First-principles data

PBE gives orthorhombic Cu₂CsI₃ (space group Cmcm) an a of 10.19 Å, a cell parameter along the b axis of 13.74 Å, a c of 6.423 Å, a density of 4.731 g/cm3 and an average nearest-neighbor distance of 2.881 Å. In the lab, it shows a = 10.505, b = 13.147, c = 6.072 Å (diffraction, on the paper's own axes) and a density of 5.01 g/cm³ (single crystal).
PBEsol predicts that La2PdNiGa4 (space group Amm2) has an a of 4.222 Å, a cell parameter along the b axis of 4.232 Å, a c of 17.86 Å, a density of 7.513 g/cm3, an average nearest-neighbor distance of 2.631 Å and a shortest bond length from La to its first coordination sphere of 3.206 Å.
PBEsol gives tetragonal FeMn (space group P4/mmm) (remark: doubtful) an a of 2.433 Å, a c of 3.444 Å, a density of 9.023 g/cm3 and an average nearest-neighbor distance of 2.433 Å.
PBEsol predicts that rhombohedral Ni₂CoFe₂ (space group R-3m) has an a of 2.462 Å, a c of 30.61 Å, a density of 8.928 g/cm3, an average nearest-neighbor distance of 2.460 Å, a shortest bond length from Fe to its first coordination sphere of 2.462 Å and a longest Fe bond length in the first coordination shell of 2.564 Å.